DFT results

CuRhF$_{6}$ (#148) was studied in BEEF-vdW, where its net spin moment equals 0.25 μ_B/atom.

CsHSb2MoO9 (P21/c) was studied in hybrid DFT (HSE06) (remark: doubtful: the cell isn't fully relaxed), where its calculated energy band gap equals 4.05 eV.

Mg$_{2}$ScAu$_{2}$Ga$_{2}$ (#166) was studied in DFT (r2SCAN), where its a-axis lattice constant equals 4.441 Å, its cell parameter along the c axis equals 22.77 Å, its density equals 8.029 g/cm3 and its average nearest-neighbor distance equals 2.703 Å.

Within PBEsol+DMFT, RuZr$_{2}$N (#71) is found to have a highest long-lived on-site d-electron moment in the paramagnetic (PM) phase of 0.133 μB, a max. instantaneous d moment of 1.530 μB and a mass enhancement m*/m of 1.077.

RbBrF (I4/mmm) was studied in DFT (PBEsol), where its softest optical mode frequency at q = 0 (negative if unstable) equals 43.10 cm^-1, its one-third of the trace of the high-frequency dielectric tensor equals 2.864, its static refractive index n(0) averaged over directions equals 1.692 and its n$_{e}$ − n$_{o}$ equals 0.436.

Within LDA (VWN), In$_{6}$PSb$_{5}$ (#47) is found to have a mean density of states in a window of roughly ±0.4 eV centred on E$_{F}$ of 0.533 states/eV per atom.

Within DFT (r2SCAN), Ru$_{2}$NiAl$_{3}$ (#123) (under uniaxial strain of -1.6% in the [001] direction) is found to have an a-axis lattice constant of 2.991 Å, a cell parameter along the c axis of 8.542 Å, a density of 7.427 g/cm3, an average nearest-neighbor distance of 2.536 Å, a shortest Al–neighbor distance in the first coordination shell of 2.522 Å and a longest Al–neighbour distance in the first coordination sphere of 2.991 Å.

Within DFT (r2SCAN), BAl6P6Sb (R3m) is found to have an a-axis lattice constant of 3.848 Å, a cell parameter along the c axis of 66.80 Å, a density of 2.793 g/cm3 and an average nearest-neighbor distance of 2.312 Å.

Within DFT-LDA, β-BeO (under uniaxial strain of -2% in the [100] direction) is found to have an electron band mass of 0.62 m_0.

Within DFT (r2SCAN), Mg$_{2}$Zr$_{2}$PdPtIn$_{2}$ (#115) is found to have an average volume per atom of 19.2 Å³/atom.

Within PET-MAD-S 1.6+D3(BJ) (machine-learned potential), Hf$_{4}$SnS$_{3}$Se$_{7}$ (#156) is found to have a softest optical mode frequency at q = 0 (negative if unstable) of 10.92 cm^-1.

Cs$_{2}$BaZn$_{2}$S$_{4}$ (#12) was studied in DFT (PBEsol), where its average volume per atom equals 29.0 Å³/atom.

Within MACE-MPA-0 (machine-learned potential), Pd$_{6}$Pt (#12) (in the Rh$_{6}$Pt lattice) is found to have a G$_{VRH}$ of 74.28 GPa, a VRH Young's modulus of 202.8 GPa, a Poisson's ratio (Voigt–Reuss–Hill average) of 0.365, a longitudinal acoustic velocity (polycrystalline average) of 5.028 km s⁻¹, an aggregate shear-wave velocity V$_{S}$ of 2.319 km s⁻¹ and a Debye temperature from elastic constants of 320.3 K.

CO$_{2}$ (#225) (at p = 4 GPa) was studied in DFT-LDA, where its mean density of states in a window of roughly ±0.2 eV centred on E$_{F}$ equals 0.559 states/eV per atom, its mean Fermi speed equals 4.306 10⁵ m/s and its enthalpy difference with respect to the P42/mnm structure equals 3289 meV atom⁻¹.

Within DFT (r2SCAN), La3NbO7 (Pnma) is found to have a hole effective mass (harmonic mean over directions) of 2.614 m_0.

Within DFT (r2SCAN), PuCo$_{3}$ (#166) is found to have a calculated energy band gap of 0.00 eV.

Hf5TaSiC3 (P3m1) was studied in r²SCAN+SOC, where its mean density of states in a window of roughly ±0.2 eV centred on E$_{F}$ equals 0.427 states/eV per atom.

Within BLYP, Mg$_{4}$ZnSSe$_{4}$ (#1) (-3% uniaxial deformation along [001], cell otherwise fixed) is found to have a hole effective mass (harmonic mean over directions) of 0.543 m_0.

BaCa$_{2}$GaO$_{4}$F (#140) was studied in DD-r²SCANH, where its calculated energy band gap equals 7.24 eV.

W$_{2}$Ru$_{4}$IrPt (#5) (ordered variant in C2) was studied in PET-MAD-S 1.6 (machine-learned potential), where its average volume per atom equals 14.2 Å³/atom.

Within AM05, Cs$_{2}$PbTe$_{2}$ (#72) (remark: doubtful: it includes the strain energy of another functional's geometry) is found to have a ΔE$_{f}$ of -0.92 eV/atom.

ScRhCoSi$_{2}$ (#22) was studied in DFT (r2SCAN), where its density equals 6.047 g/cm3, its average nearest-neighbor distance equals 2.398 Å, its a-axis lattice constant equals 5.461 Å, its cell length b equals 9.662 Å and its cell parameter along the c axis equals 16.43 Å.

An isolated sheet of PbI$_{2}$ (-0.5% in-plane biaxial strain) was studied in rSCAN, where its hole effective mass (harmonic mean over directions) equals 1.222 m_0, its E$_{strain}$ equals 0.195 meV atom⁻¹ and its average in-plane stress σ$_{2D}$ (+ tensile, − compressive) equals -0.100 N/m.

Within DFT (r2SCAN), Mn$_{3}$Sn (#221) (remark: not the ground state) is found to have an average volume per atom of 16.7 Å³/atom. Experiment gives Mn3Sn (P63/mmc) a volume of 15.77 Å³/atom (diffraction).